HSE06 run on monoclinic Rb2Li4Ac2BiSb3 in Cm finished: mean atomic volume = 32 Å3/atom
r2SCAN run on Pb2Ge8SeS3Te6 in Cm finished: mean atomic volume = 27 Å3/atom
PBEsol run on orthorhombic YLuNi2In4 in Amm2 finished: mean atomic volume = 20 Å3/atom
PET-OMat-S (machine-learned potential) run on ZrW2 in P63/mmc finished: mean atomic volume = 19 Å3/atom [expt.: ZrW2 (Fd-3m): volume = 18.36 Å³/atom (diffraction)]
r2SCAN run on tetragonal Mg2Y2Ag3Au in I4mm finished: mean atomic volume = 21 Å3/atom
PET-OMat-S (machine-learned potential) run on Sr3RhC3P2N in Pm finished: mean atomic volume = 22 Å3/atom
rigid-ion Morse (force field) run on cubic BaTiO3 in Pm-3m finished: mean atomic volume = 13 Å3/atom [expt.: volume = 12.86 Å³/atom (diffraction)]
PBEsol run on hexagonal CaNi2 in P63/mmc finished: mean atomic volume = 15 Å3/atom
r²SCAN+D3(BJ) run on orthorhombic Te2SeO7 in Pmn21 finished: mean atomic volume = 15 Å3/atom
r2SCAN run on monoclinic Ga2SSe2 in Cm finished: mean atomic volume = 24 Å3/atom
PET-OMAD-S (machine-learned potential) run on orthorhombic HfPdSi in Pnma finished: mean atomic volume = 16 Å3/atom [expt.: volume = 16.05 Å³/atom (diffraction)]
MACE-MPA-0 (machine-learned potential) run on trigonal PdNiAuIn2 in P3m1 finished: mean atomic volume = 19 Å3/atom
PBEsol run on orthorhombic Ti6Co5Ir in Immm finished: mean atomic volume = 13 Å3/atom
PBEsol run on tetragonal BaZnSe2 in P42/m finished: mean atomic volume = 34 Å3/atom
r²SCAN+rVV10 run on rhombohedral Sn3GeO6 in R3 finished: mean atomic volume = 16 Å3/atom
PBEsol run on NiAuSn4 in P4/mmm finished: mean atomic volume = 22 Å3/atom